Benchmark for Ba3Sr4(BO3)3F5 (P63mc)

### Density
| source | value | notes |
|---|---|---|
| expt. | 4.814 g/cm³ | calculated from X-ray cell, X-ray diffraction |
| DFT (r2SCAN) | 4.88 g/cm³ | calculated |

### Volume
| source | value | notes |
|---|---|---|
| expt. | 14.86 Å³/atom | 293 K, diffraction |
| DFT (r2SCAN) | 14.65 Å³/atom | calculated |